{"formula": "Mn6ZnSnN2", "sg": "P4/mmm, No. 123", "xc": "mTASK", "total magnetic moment per atom [μB/atom]": 2.4}
{"formula": "Hf4Co", "sg": "Ibam, No. 72", "xc": "PET-OMat-S (machine-learned potential)", "formation energy from the elements [eV atom⁻¹]": -0.1}
{"formula": "UAsTe", "sg": "P4/nmm, No. 129", "case": "+4.5% (001) biaxial strain", "xc": "AM05", "total magnetic moment per atom [μB/atom]": 0.7, "lab value": "unstrained UAsTe (I4/mmm): saturation moment per atom 0.43 μB (magnetization)"}
{"formula": "CaZnCdSeO6", "sg": "R3, No. 146", "case": "using the CaZnCdTeO6 cell parameters", "xc": "r²SCAN", "spectral reflectance at 589 nm [%]": 13.74, "589 nm refractive index": 2.178, "imaginary refractive index (589 nm)": 0.009, "193 nm refractive index": 2.249, "imaginary refractive index (193 nm)": 0.400}
{"formula": "HfCuIn", "sg": "P-62m, No. 189", "xc": "BLYP", "mean density of states in a window of roughly ±0.2 eV centred on E_F [states/eV per atom]": 0.415}
{"formula": "Ag3BrI2", "sg": "Imm2, No. 44", "xc": "GGA-PBEsol", "volume per atom [A^3/atom]": 32}
{"formula": "V2W4C3N3", "sg": "P3m1, No. 156", "xc": "GGA-PBEsol", "remark": "without LO-TO splitting", "highest-frequency Γ mode without LO–TO splitting [1/cm]": 736}
{"formula": "SnSiCo6Ge4", "sg": "P6/mmm, No. 191", "xc": "GGA-PBEsol", "formation energy from the elements [eV atom⁻¹]": -0.3}